DFT results

| Formula | Space group | Case | Functional | Remark | Result | measured |
|---|---|---|---|---|---|---|
| NiSm₄Li | No. 216 | - | r2SCAN | 4f moments left out | magnetic moment 0.0 μ_B/atom | - |
| CdAgLiSiS$_{4}$ | No. 82 | - | HSE06 | - | theoretical min. direct gap 3.26 eV | - |
| Sn$_{12}$IrCa$_{4}$ | No. 229 | face: (1 0 0) | a learned potential, on slabs that it relaxed and DFT didn't | - | mean surface energy γ of the equilibrium morphology (slabs relaxed by ML force field, not by DFT) 0.63 J/m2; area fraction of the dominant facet family in the Wulff shape (MLIP-relaxed slabs, no DFT relaxation) 45 %; equilibrium morphology flatness from MLFF-optimised slabs without DFT re-optimisation 1; elongation of the equilibrium crystal shape from slabs relaxed with a machine-learned potential rather than DFT 1; sphericity of the equilibrium crystal shape from slabs relaxed with a machine-learning potential rather than DFT 0.98; Wulff area fraction of {100} from slabs relaxed with a machine-learned potential and not with DFT 20 % | - |
| In5As2PSe3 | Pmm2 | - | HSEsol | - | atomic volume 28 Å3/atom | - |
| diindium triselenide | No. 36 | - | r2SCAN | - | atomic volume 28 Å3/atom | In2Se3 (R-3m): volume 27.85 Å³/atom (diffraction) |
| Mg2OSe | Pmmn | - | HSE06 | - | theoretical band-gap energy 3.6 eV | - |
| PbNi$_{4}$Ta | No. 129 | - | the RPA on the rivals' mixture (on r²SCAN's orbitals) | - | RPA energy with respect to decomposition products 52 meV atom⁻¹ | - |
| TaTh$_{2}$BiO$_{8}$(114) surface | No. 121 | - | r2SCAN | - | surface energy 1.0 J/m2 | - |